Crystal; Space group; Case; expt.; Theory; Result
tetragonal SrTiO3 (strontium titanate); P4mm; -; SrTiO3 (Pm-3m): volume 11.85 Å³/atom (diffraction); LDA; mean atomic volume 11.5 Å³ per atom
In3AlP3As; P3m1; +0.75% uniaxial strain along [0001]; -; PBEsol; "hole effective mass (harmonic mean over directions) 0.146 m_e; strain energy 0.501 meV per atom; uniaxial stress (+ tensile, − compressive) 0.889 GPa"